Calculated properties

compound  symmetry  system  method  remark  result  expt.
TaW$_{2}$MoS$_{8}$  P3m1  -  PBE+D3(BJ)  -  DOS near E$_{F}$ (about ±0.4 eV) 0.174 states/eV per atom  -
Sr$_{3}$CoIrO$_{6}$  R$\bar{3}$c  -  PBEsol  -  DOS near E$_{F}$ (about ±0.4 eV) 0.480 states/eV per atom; DOS spin polarization near E$_{F}$ -55.30 %; maximum local spin moment 2.613 μ_B  ordered moment 3.6 μB (for Co, 4 K, neutron powder diffraction)
WHfV2O8  Cmmm  no spin  LDA  -  DOS near E$_{F}$ (about ±0.4 eV) 0.703 states/eV per atom; total energy referenced to the ferromagnetically initialised calculation 83.80 meV per V atom  -
Ag$_{2}$CoSnO$_{4}$  C2/m  NSP calculation  LDA  -  DOS near E$_{F}$ (about ±0.4 eV) 0.324 states/eV per atom  -
dicobalt silicide  Pnma  -  PBEsol  -  DOS near E$_{F}$ (about ±0.4 eV) 0.967 states/eV per atom; DOS spin polarization near E$_{F}$ -4.94 %; maximum local spin moment 0.287 μ_B  -
Hf$_{3}$Mo$_{2}$CrN$_{6}$  P3m1  -2% strain applied along the [11$\bar{2}$0] axis  PBEsol  not the ground state  DOS near E$_{F}$ (about ±0.4 eV) 0.420 states/eV per atom; DOS spin polarization near E$_{F}$ 6.33 %; maximum local spin moment 1.510 μ_B; elastic strain energy 5.025 meV atom⁻¹; longitudinal stress in uniaxial tension (+) or compression (−) -7.233 GPa  -
Sc$_{2}$Pt$_{8}$GaSb  R3m  -  r2SCAN+rVV10  -  DOS near E$_{F}$ (about ±0.4 eV) 0.419 states/eV per atom  -
Hf$_{2}$TaNi$_{2}$Si$_{3}$  Cm  -  PBEsol  -  DOS near E$_{F}$ (about ±0.4 eV) 0.439 states/eV per atom  -
W$_{2}$Sn$_{3}$S$_{5}$Se$_{5}$  P3m1  -  WC  -  DOS near E$_{F}$ (about ±0.4 eV) 0.308 states/eV per atom  -
ordered MnSn$_{0.5}$Si$_{0.5}$  P$\bar{6}$m2  -  PBE  doubtful  DOS near E$_{F}$ (about ±0.4 eV) 0.669 states/eV per atom; DOS spin polarization near E$_{F}$ 11.87 %  -
LiAg$_{2}$Sn  Pm$\bar{3}$m  -  PBE+D3  doubtful  DOS near E$_{F}$ (about ±0.4 eV) 0.213 states/eV per atom  -
C14 TaMn$_{2}$  -  ε$_{biax}$ = +0.8% in the (0001) plane  WC  -  DOS near E$_{F}$ (about ±0.4 eV) 1.427 states/eV per atom  -
Fe2CoNi  P4mm  -  PBEsol  -  DOS near E$_{F}$ (about ±0.4 eV) 1.076 states/eV per atom; DOS spin polarization near E$_{F}$ -66.63 %; maximum local spin moment 2.695 μ_B  -
ordered Zr$_{0.5}$Ti$_{0.5}$Se$_{2}$  P$\bar{3}$m1  at the lattice parameters of ZrSnSe$_{4}$  PBE+D3(BJ)  doubtful  DOS near E$_{F}$ (about ±0.4 eV) 0.260 states/eV per atom  -
Ba$_{3}$Sn$_{2}$RuO$_{9}$  P$\bar{3}$m1  -  PBE  doubtful  DOS near E$_{F}$ (about ±0.4 eV) 0.247 states/eV per atom; DOS spin polarization near E$_{F}$ -85.61 %  -
Ga6P2As3Sb  P3m1  on the lattice of In6P2As3Sb  LDA  -  DOS near E$_{F}$ (about ±0.4 eV) 0.434 states/eV per atom  -